Computed values

ClScTe3Zn2 (P-6m2, #187) by GGA-PBE (remark: doubtful: the gap is so narrow that the bands may be crossed or inverted) → computed minimum direct energy gap 0.577 eV
ordered Ge0.25Si0.75O2 (C2/m, #12), -2.4% biaxial (001) strain at constant perpendicular cell length by GGA-PBEsol → ΔE vs. the undeformed cell 21.98 meV/atom, direction-averaged in-plane stress σip (positive for tension) -18.37 GPa
Fe3CoPdNi (Amm2), +0.75% uniaxial strain along [001] by GGA-PBEsol → density of states N(E) averaged over approximately EF ± 0.2 eV 0.855 states/eV per atom, spin polarization ratio near the Fermi energy -54.27 %, largest local spin magnetic moment μ_spin 2.773 Bohr magnetons, ΔE vs. the undeformed cell 0.260 meV/atom, uniaxial stress (tension positive) 0.896 GPa
Pt4Ru (I4/mmm, #139), -1.5% biaxial strain parallel to (001) by GGA-PBE → atomic volume 15.0 A^3/atom
BNi6Si2 (P-62m, #189) by r²SCAN → density of states N(E) averaged over approximately EF ± 0.2 eV 0.416 states/eV per atom
monoclinic sodium hydroxide (P2_1/m, #11), +2.25% biaxial (010) strain at constant perpendicular cell length by GGA-PBEsol → CBM effective mass 0.47 mₑ
C2NbV (Fd-3m, #227) by PET-OMat-S (machine-learned potential) → B0 278 GPa
GaIn2Sb3Se9, 2D slab by HSE06@PBE → computed electronic band gap 1.31 eV
tetragonal SrSnO3 (I4/mcm), at 2.5 GPa by GGA-PBEsol → computed electronic band gap 2.00 eV; vs experiment: SrSnO3 (Pnma) at ambient pressure: band gap = 4.1 eV
ordered Cd0.5Zn0.5HfO3 (R3, #146) by WC → ΔHf -2.79 eV per atom
MgPt (Pm-3m, #221) by r²SCAN → density ρ 11.84 g cm⁻³, average nearest-neighbour interatomic distance 2.714 Å, lattice constant a 3.134 Å, shortest Pt nearest-neighbor distance 2.714 Å
ordered BaFe2S1.5Se1.5 (Amm2, #38) by GGA-PBEsol (remark: doubtful) → longest S–neighbour distance in the first coordination sphere 2.151 Å
AlAs3GaIn (P3m1, #156) by rSCAN → computed electronic band gap 0.62 eV
Hf5N8Si (I-4, #82) by PET-OMat-S (machine-learned potential) → stiffness matrix element C11 -675.4 GPa, stiffness matrix element C12 961.5 GPa, stiffness matrix element C13 47.86 GPa, stiffness matrix element C33 188.6 GPa, stiffness matrix element C44 61.89 GPa
O2SeSnTi (Pmm2, #25), 15 GPa by PET-MAD-S 1.6 (machine-learned potential) → atomic volume 14.5 A^3/atom
R8 germanium by r²SCAN (remark: doubtful) → density of states N(E) averaged over approximately EF ± 0.2 eV 0.073 states/eV per atom